According to r2SCAN, Sn7ZnO8 (space group Cm) has a computed smallest direct gap of 0.622 eV.
At the vdW-DF level, orthorhombic BaF2 (space group Pnma) shows a computed smallest direct gap of 7.048 eV. Experiment gives BaF2 (Fm-3m) a smallest direct gap of 11.0 eV (far-UV reflectance).
At the rev-vdW-DF2 level, SnGeSSe (space group P21/m) (-1.5% biaxial strain in the (001) plane) shows a computed smallest direct gap of 0.820 eV.
At the HSE06+D3(BJ) level, CdSnO3 (space group R32, No. 155) shows a computed smallest direct gap of 2.166 eV. Experiment gives CdSnO3 (Pnma) a band gap of 3.0 eV (powder).
According to GLLB-SC, Y3CF5 (space group P-62m, No. 189) (P = 4 GPa) has a computed smallest direct gap of 2.545 eV.
According to GW (G0W0 from PBE), Al3PAsSb (space group P3m1) (-1% uniaxial strain along [11-20]) has a computed smallest direct gap of 1.099 eV.
According to PBEsol+D3(BJ), gamma-P3N5 (biaxially strained by -1.2% in the (001) plane) has a computed smallest direct gap of 2.815 eV.
According to rev-vdW-DF2, K4P3Br3 (space group Cm, No. 8) has a computed smallest direct gap of 1.519 eV.